According to r2SCAN0, VNbLi2Se4 in P-6m2 has a calculated lowest direct bandgap of 1.446 eV.

According to HSE06 hybrid DFT, TiMg2GeO6 in C2/m (on the lattice of Mg2SnGeO6) has a calculated lowest direct bandgap of 4.054 eV.

According to HSE06 hybrid DFT, SnSi5N8 in I-4 (on the lattice of GeSi5N8) has a calculated lowest direct bandgap of 5.428 eV.

At the HSE06 hybrid DFT level, PbGe3SSe3 in Cm (-2.25% uniaxial strain along [010]) shows a calculated lowest direct bandgap of 0.851 eV, an E(ε) − E(0) of 2.200 meV atom⁻¹ and a uniaxial stress (tension positive) of -1.228 GPa.

At the HSE06 hybrid DFT level, ordered Cd0.75Mg0.25S0.5Te0.5 in Pm shows a calculated lowest direct bandgap of 1.190 eV.

According to GW (G0W0@r2SCAN), Mo2Ag3CuTe8 in F222 (+2% biaxial strain in the (010) plane, other dimensions held) has a calculated lowest direct bandgap of 1.025 eV.

According to HSE06+D3, SiF4 (silicon(IV) fluoride) in C2/c (-1% biaxial strain in the (001) plane) has a calculated lowest direct bandgap of 10.32 eV, an E(ε) − E(0) of 0.557 meV atom⁻¹ and a mean in-plane stress (negative in compression) of -0.170 GPa.

According to r2SCANh, CH3Cl3Sn in Pnma (+1.2% shear strain between [001] and [010]) has a calculated lowest direct bandgap of 5.032 eV.

At the HSE06 hybrid DFT level, ordered SnS0.4Se0.4Te0.2 in R3m (+1.6% biaxial strain in the (10-10) plane) shows a calculated lowest direct bandgap of 0.300 eV, an E(ε) − E(0) of 2.306 meV atom⁻¹ and a mean in-plane stress (negative in compression) of 0.843 GPa.

According to r2SCAN meta-GGA, Cd6S5Te in R3 (at 3 GPa) has a calculated lowest direct bandgap of 1.490 eV.

Experimentally, unstrained InSe (P63/mmc) has a band gap of 1.34 eV (12 K, photoluminescence). According to PBEsol0, beta-indium(II) selenide (+1% biaxial strain in the (0001) plane) has a calculated lowest direct bandgap of 1.450 eV.

According to HSE06 hybrid DFT, Na3TaF8 (sodium octafluorotantalate) in C2/c has a calculated lowest direct bandgap of 7.164 eV.

At the HSEsol level, B7As3Sb4 in R3 (-2.4% biaxial strain in the (0001) plane) shows a calculated lowest direct bandgap of 2.309 eV.

According to PBEsol0, AgI3 in R-3m has a calculated lowest direct bandgap of 1.536 eV.

According to DD-r2SCANH, CH3GeNO in Pnma has a calculated lowest direct bandgap of 8.816 eV.

At the GGA-PBEsol level, TlKO in C2/m (-0.8% uniaxial strain along [100]) shows a calculated lowest direct bandgap of 1.703 eV.

At the r2SCAN meta-GGA level, CuAlSnSe4 in Imma shows a calculated lowest direct bandgap of 0.411 eV.

According to HSE06+D3(BJ), TiCu2Cl6 in R3 has a calculated lowest direct bandgap of 2.066 eV.

At the DFT-LDA level, AsSe2 in C2/m (at 2 GPa) shows a calculated lowest direct bandgap of 0.751 eV.

At the DSH level, CTe2 (carbon ditelluride) in Pbcn (at 1.5 GPa) shows a calculated lowest direct bandgap of 1.044 eV.

According to HSE06 hybrid DFT, ordered In0.2Ga0.8P0.6Sb0.4 in Imm2 (+1.6% uniaxial strain along [001]) has a calculated lowest direct bandgap of 0.727 eV, an E(ε) − E(0) of 1.510 meV atom⁻¹ and a uniaxial stress (tension positive) of 1.263 GPa.

According to HSE06 hybrid DFT, RhC6N6H3 in P-31m has a calculated lowest direct bandgap of 7.114 eV and a hole effective mass (harmonic mean over directions) of 2.699 m₀.

At the HSE06+D3 level, SiTe (silicon monotelluride) in C2 (-0.5% uniaxial strain along [100]) shows a calculated lowest direct bandgap of 1.193 eV, an E(ε) − E(0) of 0.070 meV atom⁻¹ and a uniaxial stress (tension positive) of -0.143 GPa.

At the GGA-PBEsol level, CaZnSeTe in R3m (remark: doubtful: the gap is so narrow that the bands may be crossed or inverted) shows a calculated lowest direct bandgap of 0.188 eV.